| crystal | space group | case | experiment | functional | result |
|---|---|---|---|---|---|
| BiO2Y2 | I4/mmm, no. 139 | - | - | rev-vdW-DF2 | atomic volume 20.4 Å3/atom |
| KBe2BO3F2 | R32 | -1.5% biaxial strain in the (10-10) plane | unstrained KBe2BO3F2 (R32): optical gap = 8.45 eV (UV absorption edge) | rMS-RPBEl | computed electronic band gap 6.76 eV |
| GaTe | R-3m, no. 166 | +1.5% strain applied along the [11-20] axis | unstrained GaTe (layered, C2/m): band gap = 1.66 eV (300 K) | HSE06+D3(BJ) | computed electronic band gap 0.40 eV |
| PbSiO3 | Pm-3m | -4.5% biaxial strain in the (001) plane, other dimensions held | - | rMS-RPBEl | strain energy 70.95 meV/atom; mean in-plane stress (negative in compression) -26.86 GPa |
| In4N2S2Se | C2/m, no. 12 | - | - | r2SCAN | ΔHf -0.28 eV atom⁻¹ |
| Ba2O9V3 | P2_1, no. 4 | +0.75% strain applied along the [001] axis | unstrained Ba2O9V3 (P21): volume = 14.70 Å³/atom (diffraction) | r²SCAN+D3(BJ)-ATM | atomic volume 14.7 Å3/atom |
| BiCsSeTe | R3m, no. 160 | - | - | HSE06 | computed electronic band gap 1.64 eV |
| Al3GaN4 | P-43m, no. 215 | +1.5% (111) biaxial strain, out-of-plane dimension fixed | Al0.75Ga0.25N (alloy, wurtzite, P63mc): band gap = 5.25 eV (film, 300 K, deep-UV photoluminescence) | PBEsol+D3 | computed minimum vertical band gap 3.197 eV |